DFT results

According to r²SCAN, NiCdSb2 [#164] (NM calculation) has an E_form of -0.1 eV/atom. According to r²SCAN, YCo2As2 [I4/mmm] has an E_form of -0.7 eV/atom. According to r²SCAN+rVV10, ThRuC6 [#191] (remark: the magnetic order is undecided) has a maximum local magnetic moment of 0.52 Bohr magnetons, a saturation magnetization of 0.07 T, an absolute value of the spin polarization at EF of 41 % and an E(lowest non-FM order) − E(FM) of 0.4 meV per magnetic atom. At the r²SCAN level, europium fluorochloride [#129] shows a magnetic moment per atom of 2.3 μB per atom. According to r²SCAN, LiMgF3 [#62] has a density ρ of 2.99 g/cm^3, an energy relative to competing phases of 36 meV/atom and a cohesive energy of 4.72 eV/atom. According to r²SCAN, NaTaWO6 [#146] has a r2SCAN high-frequency relative permittivity of 3.56. According to r²SCAN+rVV10, LuCuTe2 [#160] has a volume per atom of 28 Å³/atom. At the r²SCAN level, quadruple perovskite Cu3CdFe4O12 shows a computed VBM–CBM gap of 0.0 eV. At the r²SCAN level, MnCoSi [#46] shows a volume per atom of 12 Å³/atom. Experiment gives MnCoSi (Pnma) a volume of 12.34 Å³/atom (diffraction). At the GGA-PBE level, NbWB [#63] shows a volume per atom of 13 Å³/atom. According to r²SCAN+rVV10, leonardsenite (MgAlF5·2H2O) has a magnetic moment per atom of 0.0 μB per atom. At the r²SCAN level, MnHg8O [C2/m] shows a density ρ of 11.47 g/cm^3, a cohesive energy of 1.34 eV/atom and a D(EF) of 0.19 per eV per atom. At the r²SCAN+U level, Na6Ni3Sn7O20 [P21/m] shows an E_form of -1.8 eV/atom. According to GGA-PBE, TiOS [#59] has a volume per atom of 18 Å³/atom. According to r²SCAN, Al3BC [P63/mmc] has a compression modulus of 142 GPa. At the r²SCAN+D4 level, Cl2O·H2O [#44] shows an E_form of -0.4 eV/atom. At the r²SCAN level, Zr2Cu [Fddd] shows an E_form of -0.1 eV/atom. In the lab, Zr2Cu (I4/mmm) shows a formation enthalpy of -32.85 kJ/mol (high-temperature calorimetry). At the r²SCAN+U fit to orders level, K2Y2FeO5 [P1] (transition: Néel) shows a Curie-Weiss temperature from energy mapping of -280 K. At the r²SCAN level, Ta4Co3 [#191] shows a density ρ of 14.64 g/cm^3, a cohesive energy of 6.67 eV/atom and a D(EF) of 1.01 per eV per atom. At the r²SCAN+D4 level, bismuth tellurobromide [#156] shows a computed difference between the minimum direct gap and the fundamental band gap of the freestanding monolayer of 0.28 eV, a single-layer E_vac − E_VBM (E_vac − EF for a metal) of 6.39 eV, a vacuum potential step across an isolated monolayer of 0.81 eV, a computed band gap increase from bulk to freestanding monolayer of 0.49 eV and an areal magnetization of an isolated monolayer of 0 μB per nm². According to r²SCAN+rVV10, HgAu2S2 [#76] has a computed VBM–CBM gap of 1.9 eV. According to r²SCAN+rVV10, barium tetrafluoroborate [#12] has an E_form of -3.5 eV/atom. At the r²SCAN level, Sr3LuNiO6 [#167] (remark: the magnetic order is undecided) shows a maximum local magnetic moment of 0.96 Bohr magnetons, a saturation magnetization of 0.08 T and an absolute value of the spin polarization at EF of 100 %. According to HSE, SrOsO4(OH)2 [#1] has a computed VBM–CBM gap of 2.8 eV. At the r²SCAN+rVV10 level, Ba2GeS4 [Pnma] shows a magnetic moment per atom of 0.0 μB per atom. According to r²SCAN+D4, LiAsTeS [Pmc21] has a volume per atom of 24 Å³/atom. According to r²SCAN, ScNi4P2 [P42/mnm] has a density ρ of 6.75 g/cm^3, an energy relative to competing phases of -34 meV/atom, a cohesive energy of 5.06 eV/atom and a D(EF) of 0.68 per eV per atom. According to PBE+U, SrFe2O4 [Ama2] has a volume per atom of 16 Å³/atom. In the lab, SrFe2O4 (P21/c) shows a volume of 14.32 Å³/atom (diffraction). According to r²SCAN+rVV10, RbCu3As3 [#223] has a magnetic moment per atom of 0.0 μB per atom. At the HSE06, on the structure from r²SCAN, of the electrons alone, at long wavelengths level, CuBS2 [#122] shows a HSE06 refractive index of 2.624 and a HSE06-calculated refractive-index anisotropy Δn of 0.038. According to r²SCAN, Rb2MnTe2 [#72] has an E_form of -1.1 eV/atom. According to r²SCAN+rVV10, BaNi2GeP [Cmcm] (no spin) has a density ρ of 6.20 g/cm^3, a cohesive energy of 4.64 eV/atom and a D(EF) of 0.701 per eV per atom.